First-principles data

When W_Sc (15-fold site) in CuSc2Ge2 in C2/m, No. 12 (1 in every 12 substituted) is calculated with HISS, the density of states within about 0.4 eV of the Fermi level is 0.323 states/eV per atom. We ran r²SCAN+rVV10 on neutral V_Te (site 2 of 5) in Pd4Te5S3 in P3m1, No. 156 (36 atoms per supercell) and found that its density of states within about 0.4 eV of the Fermi level is 0.397 states/eV per atom. We ran DFT (LDA) on Mg7Sn in I4/mmm and found that its density of states within about 0.4 eV of the Fermi level is 0.394 states/eV per atom. We ran DFT-PBEsol on neutral Ca_Rh in In3RhCa2 in R-3m, No. 166 (24 atoms per supercell) and found that its density of states within about 0.4 eV of the Fermi level is 0.519 states/eV per atom. We ran r²SCAN+rVV10 on AuCo3Sb12 in R-3, No. 148 and found that its density of states within about 0.4 eV of the Fermi level is 0.422 states/eV per atom. We ran DFT (r2SCAN) on Ge_In in InLa3Mg2 in C2/m, No. 12 (1 in every 4 substituted) and found that its density of states within about 0.4 eV of the Fermi level is 0.862 states/eV per atom. As measured, Co2FeSi (Fm-3m) has an ordered moment of 2.6 μB (L2_1 full Heusler, for Fe, 300 K, XMCD at L2). When Co2FeSi in Fm-3m is calculated with r²SCAN+rVV10, the density of states within about 0.4 eV of the Fermi level is 0.319 states/eV per atom, the spin polarisation near the Fermi level is -13.68 % and the largest spin moment on one atom is 3.115 μB. We ran hybrid DFT (HSE06) on neutral V_Zn (next to 10 Zn) in Zn11PdZr in P-1, No. 2 (26 atoms per supercell) and found that its density of states within about 0.4 eV of the Fermi level is 0.302 states/eV per atom. When Ba_Sr in GaNiMgSr in R3m, No. 160 (1 in every 8 substituted) is calculated with DFT (r2SCAN), the density of states within about 0.4 eV of the Fermi level is 0.604 states/eV per atom. When InRh4Sr2As3 in P-4m2, No. 115 is calculated with r²SCAN+D3(BJ), the density of states within about 0.4 eV of the Fermi level is 0.545 states/eV per atom. We ran DFT (r2SCAN) on neutral V_Ru in IrRu2Hf3 in P4/mmm, No. 123 (24 atoms per supercell) and found that its density of states within about 0.4 eV of the Fermi level is 0.415 states/eV per atom. We ran r²SCAN+SOC on Bi_Hf in rock-salt HfC in Fm-3m, No. 225 (1 in every 16 substituted) and found that its density of states within about 0.4 eV of the Fermi level is 0.195 states/eV per atom.